Experimentally, LiBr (Fm-3m) has a band gap of 7.95 eV (NaCl structure). PBEsol predicts that rock-salt LiBr [Fm-3m] has a calculated minimum vertical gap between the valence and conduction bands of 4.96 eV. r²SCANh predicts that V4Ba3O13 [C2/c] has a calculated minimum vertical gap between the valence and conduction bands of 4.38 eV. In experiments on MoO3 (orthorhombic alpha-MoO3, Pnma), the smallest direct gap is 3.2 eV (nanostructure, diffuse reflectance spectroscopy). r2SCAN gives molybdite (molybdenum(VI) oxide) a calculated minimum vertical gap between the valence and conduction bands of 3.28 eV. r²SCAN0 gives copper iron selenide (CuFeSe2) [P-42m] a calculated minimum vertical gap between the valence and conduction bands of 2.47 eV. In experiments on ZnSe (F-43m), the band gap is 2.7 eV (zincblende, 298 K). evGW0 predicts that zinc selenide (ZnSe) (with r2SCAN cell and atomic positions) has a calculated minimum vertical gap between the valence and conduction bands of 2.93 eV. In the lab, Cd3Cs2Te4 (Ibam) shows a band gap of 2.45 eV (direct). G₀W₀@r²SCAN predicts that Cd3Cs2Te4 [Ibam] (lattice parameters and atomic positions from r2SCAN+rVV10) has a calculated minimum vertical gap between the valence and conduction bands of 2.98 eV. G₀W₀@r²SCAN predicts that NaYTe4O10 [P42/nbc] (on the r2SCAN structure) has a calculated minimum vertical gap between the valence and conduction bands of 5.35 eV. In the lab, Hg3Tl2Se4 (C2/c) shows an optical gap of 1.57 eV (at an unstated temperature). r²SCAN+D3 gives Hg3Tl2Se4 [C2/c] a calculated minimum vertical gap between the valence and conduction bands of 1.49 eV. As measured, HgCl2 (Pnma) has a band gap of 4.4 eV. r²SCANh predicts that mercury(II) chloride (HgCl2) [Pnma] (lattice parameters and atomic positions from r2SCAN+rVV10) has a calculated minimum vertical gap between the valence and conduction bands of 3.96 eV. r²SCANh gives CsVO3 [Pbcm] (on the r2SCAN structure) a calculated minimum vertical gap between the valence and conduction bands of 4.40 eV. Experimentally, LiB3O5 (Pna21) has a band gap of 7.78 eV (298 K, direct). QSGW with the vertex predicts that LBO (lithium triborate) [Pna21] (with r2SCAN cell and atomic positions) has a calculated minimum vertical gap between the valence and conduction bands of 11.22 eV. r²SCAN0 gives barium sulfate (BaSO4) [Pnma] a calculated minimum vertical gap between the valence and conduction bands of 9.50 eV. r2SCAN gives CuMnO2 [C2/m] a calculated minimum vertical gap between the valence and conduction bands of 1.10 eV. Measurements on Hg3Tl2Te4 (C2/c) find an optical gap of 0.9 eV (at an unstated temperature). HSEsol gives Hg3Tl2Te4 [C2/c] a calculated minimum vertical gap between the valence and conduction bands of 1.15 eV. In experiments on DyFeO3 (Pnma), the band gap is 2.1 eV (nanostructure). B3LYP predicts that DyFeO3 [Pnma] (remark: 4f levels left out) has a calculated minimum vertical gap between the valence and conduction bands of 3.54 eV. PBE0 gives Li2MoO3(TeO3) [P21/c] a calculated minimum vertical gap between the valence and conduction bands of 5.14 eV. Measurements on Tl2TeBr6 (P4/mnc) find an optical gap of 2.06 eV (optical). GLLB-SC gives Tl2TeBr6 [P4/mnc] (lattice parameters and atomic positions from r2SCAN+rVV10) a calculated minimum vertical gap between the valence and conduction bands of 3.41 eV. Experimentally, Se (P3221) has a smallest direct gap of 1.95 eV (at an unstated temperature). RPBE predicts that trigonal selenium [P3221] (remark: it relaxed far from the starting structure) has a calculated minimum vertical gap between the valence and conduction bands of 1.96 eV. When Sr2Si5N8 (Pmn21) is measured, the optical gap is 4.4 eV (approximate, reflection spectrum). PBE+D3 predicts that Sr2Si5N8 [Pmn21] has a calculated minimum vertical gap between the valence and conduction bands of 3.34 eV. PBE0 gives ZrLa2S5 [Pnma] a calculated minimum vertical gap between the valence and conduction bands of 2.54 eV. In experiments on CaMgSi (Pnma), the band gap is 0.26 eV (photoemission). HSE06 predicts that CaMgSi [Pnma] has a calculated minimum vertical gap between the valence and conduction bands of 0.32 eV. In experiments on RbPb2Br5 (I4/mcm), the optical gap is 3.51 eV (tetragonal layered, powder, optical absorption spectroscopy). G₀W₀@HSE06 gives RbPb2Br5 [I4/mcm] (on the r2SCAN+rVV10 structure) a calculated minimum vertical gap between the valence and conduction bands of 5.06 eV. When Ag2MoO4 (Fd-3m) is measured, the optical gap is 3.38 eV (the highest of five samples, the lowest being 3.30 eV, at an unstated temperature, by diffuse reflectance, on a powder). SCAN gives silver molybdate (Ag2MoO4) [Fd-3m] a calculated minimum vertical gap between the valence and conduction bands of 2.33 eV. In experiments on Fe4CeP12 (Im-3), the band gap is 0.13 eV (filled skutterudite, single crystal, fit to activated behaviour). LDA gives filled skutterudite Fe4CeP12 [Im-3] a calculated minimum vertical gap between the valence and conduction bands of 0.54 eV.